| Crystal | Space group | Case | Functional | Remark | Volume [Å³ per atom] | experimental value |
|---|---|---|---|---|---|---|
| Cd4Co | I4/m | +1.5% biaxial strain in the (001) plane | GGA-PBEsol | - | 18 | - |
| Fr2WOCl5 | #107 | - | HSE06 | - | 33 | - |
| Mg2Zn3Se4Te | #160 | -1.2% axial strain in the [1-100] direction | r²SCAN | - | 25 | - |
| AlGa | #187 | - | GGA-PBEsol | - | 17 | - |
| Ba6HfO8 | Fm-3m | - | LDA | - | 20 | - |
| Si2GeSn | #156 | pressurized to 1.5 GPa | optB88-vdW | - | 24 | - |
| Cd4Zn3S5Te2 | #160 | under biaxial strain of +1% in the (0001) plane | GGA-PBEsol | - | 25 | - |
| Mg3Hg4S5Se2 | R3m | - | PET-OMAD-S (machine-learned potential) | - | 25 | - |
| H3SBr | #160 | - | optB88-vdW | - | 15 | - |
| WC-type ZrSe | #187 | - | HISS | - | 20 | - |
| SrPdZn | #187 | - | MS2 | doubtful: the cell isn't fully relaxed | 24 | - |
| TiSi3C4 | P-4m2 | at 4 GPa | r²SCAN | - | 11 | - |
| InAl2Sb3 | Imm2 | - | LDA | - | 30 | - |
| SrC2 | #136 | - | vdW-DF3-opt1 | - | 20 | SrC2 (I4/mmm): volume 19.09 Å³/atom (diffraction) |
| h-BN | P63/mmc | - | rVV10 | - | 9 | volume 9.04 Å³/atom (diffraction) |
| BeZnSeTe | R3m | +4.5% uniaxial strain along [1-100] | r²SCAN | - | 23 | - |